Ag2HgGeSe3S in Cm; hybrid DFT (HSE06); theoretical minimum direct band gap: 0.83 eV
V2O4F in C2/m; r²SCAN+U+rVV10; B_0: 42 GPa
Hf2NH in P3m1; DFT (r2SCAN); elastic shear modulus: 119 GPa; Young's modulus of elasticity: 299 GPa
TlPO3 in Pnma; hybrid DFT (HSE06); theoretical minimum direct band gap: 5.35 eV
tantalum carbide (Ta3C2) in R-3c; DFT (r2SCAN); average volume per atom: 12.8 A^3/atom
BSb in F-43m; hybrid DFT (HSE06); net spin moment: 0.00 μB/atom
LiZrIrSn intermetallic in F-43m; DD-r²SCANH with spin-orbit coupling; theoretical bandgap: 2.06 eV
KCuMgSiS4 in Pc; DFT (r2SCAN); ρ: 2.68 g/cm3; energy relative to competing phases: 69 meV/atom; cohesive energy (E_coh): 3.92 eV/atom
scandium magnesium boride (Sc2MgB6) in Cmmm; phonons alone in r²SCAN, at 300 K; electron λ_mfp (300 K, r2SCAN, any SOC correction applied): 19.2 nm; phonon-limited electrical resistivity at 300 K: 9.57 uOhm cm
NaCdPO4 in Pnma; hybrid DFT (HSE06); theoretical bandgap: 4.97 eV
calcium vanadium oxide (Ca2VO4) in P21/c; r²SCAN+U; ρ: 3.50 g/cm3; energy relative to competing phases: 48 meV/atom
thallium iron sulfide (TlFeS2) in C2/m; DFT (r2SCAN); average volume per atom: 24.6 A^3/atom; vs experiment: volume 23.69 Å³/atom (diffraction)
MgGa2GeN4 in Cmc21; DFT (r2SCAN); elastic shear modulus: 101 GPa; Young's modulus of elasticity: 255 GPa
FeCo6Ni3 intermetallic in P4/mmm; DFT (r2SCAN); average volume per atom: 10.8 A^3/atom
gallium aluminum selenide (GaAlSe3) in Cc; DFT (r2SCAN); electronic dielectric permittivity ε_el (r2SCAN meta-GGA): 6.29
gallium telluride (Ga2Te5) in I4/m, temperature: 600, bands: hse06, carriers: electrons, doping: 19; AMSET without the carriers' screening of phonons (r²SCAN's bands fitted to HSE06's, with spin-orbit coupling); Seebeck coefficient calculated with AMSET at 600 K and an electron concentration of 10¹⁹ cm⁻³: -355 μV/K; AMSET power factor at 600 K and optimal electron doping: 31.3 μW/(cm K²); peak n-type thermoelectric power factor S²σ at 600 K along the most favorable axis, from AMSET: 42.4 μW/(cm K²); AMSET peak σS² along the most favourable axis divided by σS² along the least favourable axis at equal n-type doping and 600 K: 1.6; peak n-type ZT at 600 K with an assumed lattice thermal conductivity: 1.07